Calculated properties

Ga2SeS (space group P3m1, no. 156) (+2% [11-20] uniaxial strain, lateral dimensions fixed) was studied in PBE+D3(BJ), where its electron effective mass equals 0.16 m_e.
Ti3C2Si (space group P63/mmc) (-3% biaxial strain in the (0001) plane) was studied in CHGNet 0.3.0 (machine-learned potential), where its volume equals 12 Å³/atom. In experiments on unstrained Ti3C2Si (P63/mmc), the volume is 11.96 Å³/atom (diffraction).